Calculated properties

orthorhombic intermetallic CaMg$_{14}$Bi (Amm2, no. 38); r²SCAN; field gradient Vzz (Ca): 0.67 ×10²¹ V/m²; field gradient's asymmetry (Ca): 0.49; quadrupole coupling size (Ca): 0.659 MHz; highest NQR line (Ca): 0.138 MHz; field gradient Vzz (Bi): -45.3 ×10²¹ V/m²; field gradient's asymmetry (Bi): 0.69
NpNBr (R-3m); HSE; calculated least direct gap: 1.80 eV
hexagonal RbCr$_{3}$S$_{3}$ (rubidium chromium sulfide) (P6$_{3}$/m, no. 176); r2SCAN shifted to the HSE06 gap; calculated onset above band gap: 0.01 eV; onset of direct absorption at 10 per μm: 2.14 eV; efficiency of an ideal solar cell 0.5 μm thick by direct absorption: 25.3 %
orthorhombic CsGdHgTe$_{3}$ (cesium gadolinium mercury telluride) (Cmcm, no. 63); r2SCAN+rVV10; electron mass (along a): 0.22 m_e; electron mass (along c): 0.39 m_e; electron mass (along b): 0.76 m_e
cubic intermetallic NbFe$_{4}$Ni (F$\bar{4}$3m, no. 216); r²SCAN; volume: 12.6 Å³/atom
NaLi2RuF6 (sodium lithium ruthenium fluoride) (R3, no. 146); r2SCAN shifted to the HSE06 gap; onset of direct absorption at 1 per μm: 2.83 eV; calculated onset above band gap: 0.01 eV; onset of direct absorption at 10 per μm: 7.00 eV; direct absorption at 589 nm: 0.00 per μm; efficiency of an ideal solar cell 0.5 μm thick by direct absorption: 0.9 %
rhombohedral SrAuAl$_{4}$Ge$_{2}$ (strontium gold aluminum germanide) (R$\bar{3}$m, no. 166); r²SCAN; interband ε2 (0.5 eV): 24; interband ε2 (0.75 eV): 16; interband ε2 (1 eV): 9.1; interband ε2 (1.25 eV): 9.1; interband ε2 (1.5 eV): 9.6; interband ε2 (2 eV): 11
triclinic C$_{4}$H$_{15}$N$_{9}$O$_{12}$ (P$\bar{1}$, no. 2); r2SCAN+rVV10; volume: 8.5 Å³/atom; vs expt.: volume = 8.87 Å³/atom (173 K, diffraction)
orthorhombic LiTlPaS$_{3}$ (lithium thallium protactinium sulfide) (Cmcm, no. 63); r²SCAN; nearest neighbours (Li–S): 2.39 Å; nearest neighbours (Pa–S): 2.74 Å; nearest neighbours (Tl–S): 3.21 Å
monoclinic KMnVBr$_{6}$ (potassium manganese vanadium bromide) (C2/c, no. 15); r2SCAN+U+rVV10; volume: 30.9 Å³/atom
orthorhombic Ba$_{6}$BiSe$_{4}$ (barium bismuth selenide) (Cmcm, no. 63); r2SCAN+rVV10; log moment slope with log volume: 0.27; hydrostatic bulk modulus: 32.4 GPa
tetragonal intermetallic Y$_{4}$Rh$_{2}$Pd (I$\bar{4}$2d, no. 122); r²SCAN; field gradient Vzz (Y): -3.92 ×10²¹ V/m²; field gradient's asymmetry (Y): 0.24; field gradient Vzz (Rh): -13.2 ×10²¹ V/m²; field gradient's asymmetry (Rh): 0.14; field gradient Vzz (Pd): -11.2 ×10²¹ V/m²; field gradient's asymmetry (Pd): 0.00